Computed values

KGd3S4F2 in P-3m1 / an estimate of Ce³⁺'s light (PBEsol ΔSCF and a learned potential's force constants, scaled to measurement) / estimated Ce³⁺ 5d→4f emission energy: 2.30 eV
ZnGa2SnAs2P2 in C2 / r²SCAN+rVV10 / static permittivity εs in the screened Coulomb potential of a point charge: 13.1
Ca2Cd15Al2Si6O32 in P-1 / r2SCAN / shear modulus G: 29 GPa / Young's modulus (Y): 78 GPa
CaSc7In8Te16 in C2/m, H_i / r²SCAN+rVV10 / Eb of one added H atom: -1.16 eV / ΔV on adding one H atom: -13.2 Å^3 / change in total magnetic moment of the cell on adding one H atom: 0.00 Bohr magnetons
Ni2O in Pn-3m / r2SCAN / atomic volume: 11.3 Å3/atom
CrVO4-type AlPO4 / r2SCAN / net magnetic moment μ: 0.00 μB/atom
Al15Ti8NbO40 in Pm / HSE06 / computed band gap with SOC: 1.47 eV / ρ: 3.83 g/cm3 / formation energy with respect to competing phases: 40 meV/atom
KBeAs in P4/nmm / r²SCAN+rVV10 / net magnetic moment μ: 0.00 μB/atom
Mg4ZnO5 in Cmcm / HSE06 with spin-orbit coupling where it matters, at 300 K / density of states effective mass for electrons mde with the HSE06 hybrid functional: 0.34 m_e
Rh3Si in Pnma, no spin / r2SCAN / formation energy: -0.53 eV atom⁻¹
HgSiI2 in Pmma / HSE06+D3 / formation energy: -0.14 eV atom⁻¹
Ca2YAu2O4Cl in P-3m1 / r2SCAN / net magnetic moment μ: 0.00 μB/atom
Ca6MgCu22 in Fm-3m, interstitial H / r2SCAN (remark: in a cell of 29 atoms) / Eb of one added H atom: 0.97 eV / ΔV on adding one H atom: -5.1 Å^3
Mg3RuO4 in I-43m / the study of doping limits (r²SCAN, against HSE06's band edges) / VBM-referenced Fermi energy at the hole-doping limit: -0.71 eV / n-type Fermi-level limit below EC: 4.82 eV
CuInSe2 in P2/m / r²SCAN+rVV10 / computed bandgap: 0.09 eV [experimental value: CuInSe2 (chalcopyrite, I-42d): band gap 1.04 eV (300 K)]
BaNdCdPSe2 in Cmcm / r2SCAN / formation energy: -1.65 eV atom⁻¹